Computed values

Calculations on BaTi$_{2}$O$_{5}$ (barium dititanate) (C2) with GW (G0W0@PBEsol) yield a calculated band gap E$_{g}$ of 4.19 eV. When it is measured, the optical gap is 3.4 eV (roughly, at an unstated temperature, from the optical absorption edge, on a single crystal).

Calculations on Ag$_{3}$In$_{2}$GaS$_{6}$ (C2/m) with r²SCAN yield a calculated band gap E$_{g}$ of 1.38 eV.

With PBEsol, we obtain for BaPbMgO2Br2 (Cm) a frequency of the lowest Γ-point optical mode (negative values denote imaginary frequencies) of 63.31 1/cm, a mean electronic dielectric constant ε$_{∞}$ of 4.402 and an orientationally averaged refractive index in the long-wavelength limit of 2.098.

With HSE06, we obtain for HfTi2Ag2NiAl3 (Amm2) a calculated band gap E$_{g}$ of 0.00 eV.

Calculations on zinc-blende CdSe (F-43m) (-1.5% uniaxial strain along [111]) with SevenNet-0 (machine-learned potential) yield a ΔE vs. the undeformed cell of 0.988 meV per atom and a σ (uniaxial, tension positive) of -0.697 GPa.

With BEEF-vdW, we obtain for Ti$_{2}$V$_{2}$C$_{3}$N (Cmmm) a V/N of 9.5 Å³ per atom.

With PBEsol, we obtain for In$_{3}$GaNAs$_{3}$ (Amm2) an enthalpy of formation of 0.04 eV atom⁻¹.

Calculations on KMgBO3 (C2/c) with r²SCAN yield a frequency of the lowest Γ-point optical mode (negative values denote imaginary frequencies) of 99.66 1/cm, a mean electronic dielectric constant ε$_{∞}$ of 2.661 and an orientationally averaged refractive index in the long-wavelength limit of 1.631.

Calculations on YMo$_{2}$Al$_{4}$ (I4/mmm) with r²SCAN yield a volumetric mass density of 5.361 g/cc, an average nearest-neighbor distance ⟨d$_{NN}$⟩ of 2.666 angstrom, an a-axis lattice constant of 6.719 angstrom, a c lattice constant of 5.334 angstrom and a mean Mo-site bond distance (CN = 10) of 2.754 angstrom. Experiment gives YMo2Al4 (I4/mmm) a = 6.748, c = 5.331 Å (YbMo2Al4 type).

Calculations on Ga$_{2}$Al$_{2}$B$_{2}$Sb$_{3}$P$_{3}$ (C2) with MN15-L yield a calculated band gap E$_{g}$ of 0.71 eV.

Calculations on MnGa$_{2}$ (P4/mmm) with r²SCAN yield a density of electronic states g(E) within roughly 0.2 eV on either side of the Fermi level of 0.399 states/eV per atom, a Fermi velocity averaged over the Fermi surface of 6.112 10⁵ m/s, a spin polarization P close to the Fermi level of -11.22 % and a highest spin magnetic moment among all atomic sites of 2.516 μ_B.

Calculations on NbRhGe (F$\bar{4}$3m) (uniaxial strain ∥ [110]: +1%) with HSE06 yield a calculated smallest valence-to-conduction band gap at the same k-point of 1.681 eV.

With HSE06, we obtain for Cd$_{2}$Hg$_{2}$SSe$_{3}$ (P3m1) (remark: doubtful: it includes the strain energy of another functional's geometry) an enthalpy of formation of -0.51 eV atom⁻¹.

Calculations on AgCuF6 (P312) with HSE06 yield a calculated band gap E$_{g}$ of 2.25 eV.

With GLLB-SC, we obtain for dehydroxylated pyrophyllite (Al$_{2}$Si$_{4}$O$_{11}$) (P$\bar{1}$) (ε$_{biax}$ = +2.25% in the (001) plane, all other strains zero) a calculated band gap E$_{g}$ of 8.23 eV.

With Hartree-Fock, we obtain for AgCdHgGaTe4 (I-4) a V/N of 36.4 Å³ per atom.

Calculations on YInSe$_{2}$ (R$\bar{3}$m) with SOGGA (remark: doubtful: the gap is so narrow that the bands may be inverted) yield an orientationally averaged effective hole mass (harmonic average) of 0.176 mₑ.

Calculations on CuSiPS (R3m) with HSE06 yield a calculated band gap E$_{g}$ of 0.96 eV.

Calculations on LiZrPtIn (F$\bar{4}$3m) (biaxially strained by +2% in the (001) plane) with HSE06 yield a calculated band gap E$_{g}$ of 1.35 eV.

Calculations on BaPt$_{4}$Cd (F$\bar{4}$3m) (ε$_{biax}$ = +2% in the (001) plane, all other strains zero) with PET-MAD-S 1.6 (machine-learned potential) yield a frequency of the lowest Γ-point optical mode (negative values denote imaginary frequencies) of 62.20 1/cm.

With PET-OMat-S (machine-learned potential), we obtain for TiAlRu2 (C2/m) a highest zone-center phonon frequency of the computed cell of 332.9 1/cm.

Calculations on Sb$_{4}$AlNAs$_{4}$ (I$\bar{4}$) (uniaxial strain ∥ [110]: +0.5%) with PET-OMAD-S (machine-learned potential) (remark: doubtful: the cells may differ in a second way, such as a distortion that only some of them made, so their differences needn't come from the stated change; without LO-TO splitting) yield a highest optical phonon frequency at Γ of 377 1/cm.

With r²SCAN, we obtain for Al2AgRuTi2 (P-6m2) a density of electronic states g(E) within roughly 0.2 eV on either side of the Fermi level of 0.582 states/eV per atom, a free-carrier plasma energy averaged over all directions of 3.674 eV, a ħω_p,ab of 3.496 eV, an intraband plasma energy for polarisation parallel to the c axis of 4.007 eV, a direction-averaged ρλ of 14.41 10⁻¹⁶ Ω m² and a ρλ figure of merit for basal-plane transport of 16.53 10⁻¹⁶ Ω m².

With HSE06, we obtain for CaPd$_{2}$SiAs (Fmm2) a density of electronic states g(E) within roughly 0.4 eV on either side of the Fermi level of 0.350 states/eV per atom.

Calculations on TlSnGaF$_{6}$ (P3) with WC yield an orientationally averaged effective hole mass (harmonic average) of 2.931 mₑ.

With PBEsol, we obtain for AgAlC$_{4}$P$_{2}$N$_{2}$ (Cmm2) a V/N of 27.1 Å³ per atom.

Calculations on CaAl$_{2}$TiO$_{6}$ (R3) with PBEsol yield an elastic constant C$_{33}$ of 287.8 GPa, an elastic constant C$_{44}$ of 83.69 GPa, a Poisson's ratio ν$_{H}$ in the Hill approximation of 0.282, an aggregate compressional wave velocity V$_{P}$ of 8.819 km s⁻¹, a polycrystalline transverse sound velocity of 4.861 km s⁻¹ and a Debye temperature Θ$_{D}$ from the average sound velocity of 753.0 K.

Calculations on ZrTe (P4/nmm) (+1.2% biaxial strain in the (001) plane) with optB88-vdW (remark: without LO-TO splitting) yield a highest optical phonon frequency at Γ of 191 1/cm.

With PBEsol, we obtain for tetragonal potassium niobate (remark: doubtful: two programs disagree under PBEsol) a frequency of the lowest Γ-point optical mode (negative values denote imaginary frequencies) of -112.6 1/cm.

Calculations on Y$_{2}$SiSe (R$\bar{3}$m) (cell parameters taken from Sc$_{2}$SiSe) with r²SCAN yield a density of electronic states g(E) within roughly 0.2 eV on either side of the Fermi level of 0.229 states/eV per atom, a Fermi velocity averaged over the Fermi surface of 5.250 10⁵ m/s, a free-carrier plasma energy averaged over all directions of 2.899 eV, a ħω_p,ab of 3.164 eV, an intraband plasma energy for polarisation parallel to the c axis of 2.280 eV and a direction-averaged ρλ of 33.68 10⁻¹⁶ Ω m².

With PBEsol, we obtain for Sr$_{2}$MgSbAs (Cmc2$_{1}$) (remark: doubtful) a mean electronic dielectric constant ε$_{∞}$ of 9.619 and an orientationally averaged refractive index in the long-wavelength limit of 3.102.

Calculations on NaLiCdO$_{2}$ (P3m1) (biaxially strained by +1.5% in the (11$\bar{2}$0) plane) with TM yield a calculated smallest valence-to-conduction band gap at the same k-point of 0.894 eV.